When F substituting for O in Fe2O3 (space group R-3c) (4.17% F) is calculated with HSE06, the largest atomic spin magnetic moment is 4.173 μ_B.

We ran vdW-DF2 on monoclinic AgTl2CrCl6 (space group C2/m) and found that its largest atomic spin magnetic moment is 2.815 μ_B.

When EuF3 (space group Pnma) is calculated with r2SCAN, the largest atomic spin magnetic moment is 5.964 μ_B.

We ran r²SCAN+rVV10 on ScVO3 (space group Pnma) and found that its largest atomic spin magnetic moment is 1.583 μ_B.

When SrFeO2Cl (space group C2/m) is calculated with HSE06 (remark: not the ground state), the largest atomic spin magnetic moment is 4.039 μ_B.

When S at the O position in trigonal SrRuOsO6 (space group P312) (x_S = 5.56%) is calculated with TASK (remark: doubtful: a missing or small moment may come from starting with too little spin, or none), the largest atomic spin magnetic moment is 0.055 μ_B.

When N at the O position in rhombohedral NiTeO2 (space group R-3m) (1 in every 16 substituted) is calculated with HSE06, the largest atomic spin magnetic moment is 1.735 μ_B.

When the (100) surface plane of tetragonal Cs2NiCl5 (space group I4mm) (7.2 Å thick film) is calculated with HISS, the largest atomic spin magnetic moment is 1.079 μ_B.

We ran r2SCAN on a (110)-oriented film of Cs2NaTiCl6 (approx. thickness 11 Å, Br instead of the outermost Cl) and found that its largest atomic spin magnetic moment is 0.887 μ_B.

We ran r2SCAN on monoclinic CaTiF5 (space group C2/c) and found that its largest atomic spin magnetic moment is 0.756 μ_B.

When FeF2 (space group Pa-3) is calculated with PBEsol, the largest atomic spin magnetic moment is 3.547 μ_B. Experimentally, FeF2 (rutile, P42/mnm) has an ordered moment of 4.05 μB (powder, for Fe, neutron diffraction).

We ran PBEsol on rhombohedral Ga15SeN16 (space group R3m) and found that its largest atomic spin magnetic moment is 0.332 μ_B.

We ran PBEsol on a neutral O vacancy in a sheet of VOF3 (40-atom cell) (remark: doubtful: two programs disagree under PBEsol) and found that its largest atomic spin magnetic moment is 1.139 μ_B.

We ran r2SCAN on cubic In2MnZnF6 (space group Fm-3m) and found that its largest atomic spin magnetic moment is 4.430 μ_B.

When USiO4 (space group I41/a) is calculated with PBEsol+U, the largest atomic spin magnetic moment is 2.054 μ_B.

We ran LDA on Sb at the Te position in cubic CsRbHgTe (space group F-43m) (1 in every 8 substituted) (remark: doubtful: differences from other cells or methods may come from unequal k-meshes, smearings or other settings) and found that its largest atomic spin magnetic moment is 0.850 μ_B.

When the (100) surface of HfVO4 (space group C2/m) (6.0 Å film) is calculated with r2SCAN, the largest atomic spin magnetic moment is 0.804 μ_B.

We ran HSE06 on the (11-20) surface plane of trigonal Mn2ZnO6 (space group P-31m) (9.6 Å thick film) and found that its largest atomic spin magnetic moment is 2.610 μ_B.

We ran WC on the (0001) surface plane of rhombohedral MgCoO3 (space group R-3) (9.0 Å thick film) and found that its largest atomic spin magnetic moment is 0.691 μ_B.

We ran HSE06 on cubic Cr4AlTe8 (space group F-43m) and found that its largest atomic spin magnetic moment is 3.401 μ_B.

We ran PBEsol on neutral F in an interstitial position in triclinic H2CuSeO5 (space group P-1) (36-atom supercell) and found that its largest atomic spin magnetic moment is 0.665 μ_B.

When SrRuO3 (space group I4/mcm) is calculated with HSEsol, the largest atomic spin magnetic moment is 1.260 μ_B. Experimentally, SrRuO3 (perovskite, Pnma) has an ordered moment of 1.4 μB (for Ru, neutron diffraction).

When Bi substituting for Si in CuSiO3 (space group Pmma) (1 in 6) is calculated with r²SCAN+rVV10 (remark: not the ground state), the largest atomic spin magnetic moment is 0.718 μ_B.

We ran r²SCAN+D3(BJ)-ATM on a neutral P vacancy in monoclinic RbNaCuP (space group P2_1/m) (32-atom supercell) (remark: doubtful: the result may have an error that comes from the set-up or the analysis) and found that its largest atomic spin magnetic moment is 0.032 μ_B.